Simulation summary

Calculations on HfO2 in P42/nmc (at 7.5 GPa) with PET-OMAD-S (machine-learned potential) yield a c$_{44}$ of 58.62 GPa, a VRH Poisson's ratio of 0.311, a polycrystalline longitudinal sound velocity of 5.823 km/s, a shear sound speed (polycrystalline) of 3.052 km/s and a Debye temperature from elastic constants of 464.6 K. In experiments on HfO2 (P21/c) at ambient pressure, the Debye temperature is 484 K (polycrystal, from elastic constants, from sonic-resonance elastic moduli). In experiments on HfO2 (phase not stated) at ambient pressure, the Poisson's ratio is 0.2.

Calculations on silver tetrachloroaurate in C2/c, no. 15 ((001)-plane biaxial strain: +2%) with r²SCAN+D3(BJ) yield a computed direct band gap of 0.804 eV.

With PBEsol, we obtain for lanthanum monogermanide in Pnma, no. 62 a cell volume per atom of 25.9 Å³/atom. In the lab, LaGe (Cmcm) shows a volume of 26.46 Å³/atom (diffraction).

With r2SCAN, we obtain for Mg2ZnCdPt2O8 in Imm2 a ⟨ε$_{∞}$⟩ of 4.936 and an orientationally averaged refractive index in the long-wavelength limit of 2.222.